Calculated properties

compound	space group	case	method	remark	result	experiment
orthorhombic MoW	Cmmm, No. 65	(1 3 1)-oriented surface	r2SCAN	-	work function Φ 4.21 eV	-
Ni3Be2Zn	P4/mmm	-	phonons alone in r²SCAN, at 300 K	-	electronic mean free path ℓ at T = 300 K from r²SCAN, with any spin–orbit coupling correction included 24.8 nm; phonon contribution to the electrical resistivity at 300 K at the r2SCAN level, with any spin-orbit coupling (SOC) correction included 5.47 uOhm cm	-
monoclinic AlCdF7Mn	P2_1/m, No. 11	(0 2 1)-oriented surface	r²SCAN+U	-	E_vac − E_VBM 6.75 eV	-
orthorhombic OsPr5Tl2	Pbam, No. 55	-	r2SCAN	-	cell volume per atom 30.9 Å3/atom	-
rhombohedral O6Pb2PoTi	R3m, No. 160	-	HSE06	without LO-TO splitting	ω_max(Γ) 769 cm^-1	-
hexagonal MgO	P6_3/mmc, No. 194	-	HSE06	-	calculated E_gap 6.21 eV	MgO (Fm-3m): band gap = 7.8 eV
ilmenite-type MgSnO3	R-3	-	r2SCAN	-	r2SCAN-calculated ε_inf 3.57	-
trigonal Bi2CaLi2	P-3m1, No. 164	-	r2SCAN	-	plasma frequency anisotropy ω_p,mid/ω_p,max along the principal axes 0.56; solar absorption efficiency of a flat surface 50 %; light transmittance τ_v of a layer of thickness 10 nm under daylight illumination 77 %; −ε′/ε″ (633 nm) 1.02; reflectance R at λ = 633 nm 46 %; polarization contrast in reflectance at 633 nm 55 points	-
Cu2Mg Laves phase	-	spin-orbit: if heavy	phonons alone in r²SCAN, at 300 K	-	ρ_ph(300 K) 4.67 uOhm cm; electronic mean free path ℓ at T = 300 K from r²SCAN, with any spin–orbit coupling correction included 18.6 nm	resistivity = 5.15 μΩ cm
rhombohedral HoNaTe2	R-3m, No. 166	-	r²SCAN+rVV10	-	D_calc 5.98 g/cm³; energy relative to competing phases -109 meV/atom	-
tetragonal Au3PdSc2	P4mm, No. 99	-	r2SCAN	-	cell volume per atom 17.9 Å3/atom	-
monoclinic Nb3O8V3	P2_1, No. 4	-	r²SCAN+U	-	maximum local magnetic moment 2.19 μ_B; magnetization 0.00 T; E(lowest non-FM order) − E(FM) -169 meV per magnetic atom	-
orthorhombic InPSi2	Pmm2, No. 25	(0 1 0)-oriented surface	r²SCAN+rVV10	-	surface energy σ 0.83 J/m²	-
rhombohedral Co3IrO6	R3, No. 146	-	HSE06	-	calculated direct gap E_g^dir 2.05 eV	-
trigonal Al2N8Zr5	P-3m1, No. 164	-	r2SCAN	-	bulk modulus 226 GPa	-
Ta2MoO6	P42/mnm	-	r²SCAN, with HSE06's ε∞	-	frequency of the highest optical mode at the Γ point (LO–TO splitting included) 861 cm^-1; highest principal index of refraction 3.49	-
hexagonal B2OS2	P6_3/mmc, No. 194	-	rev-vdW-DF2	-	D_calc 2.62 g/cm³; energy relative to competing phases 4 meV/atom	-
trigonal AgAs2MgTm	P3m1, No. 156	-	r²SCAN+rVV10	4f moments left out	magnetization M 0.00 μB per atom	-
triclinic Cu3In9Se14	P1, No. 1	-	r2SCAN	-	calculated E_gap 0.90 eV	-
triclinic HgO5Ti2	P-1, No. 2	-	r²SCANh	-	calculated direct gap E_g^dir 4.48 eV; calculated fundamental gap including spin–orbit effects 4.36 eV; D_calc 4.74 g/cm³; energy relative to competing phases 61 meV/atom	-
Ta2N	Pnnm	spin-orbit: if heavy	the bands' velocities (r²SCAN, with PBEsol's spin-orbit correction)	-	ħω_p (r2SCAN, incl. any SOC correction) 5.18 eV	-
cubic DyHg4Lu3	Im-3m, No. 229	-	PBEsol	4f moments left out	magnetization M 0.00 μB per atom	-
orthorhombic As10P2Ru4Th	Pmmm, No. 47	-	Boltzmann equation in r²SCAN	-	fraction of the phonon thermal conductivity carried by interband tunneling at 300 K (r2SCAN BTE) 7.72 %; mean phonon Γ/ω (r2SCAN, 300 K) 0.7 %	-
trigonal Bi3Rb2Tl	P-3m1, No. 164	-	r²SCAN+rVV10	-	formation energy from the elements -0.30 eV/atom	-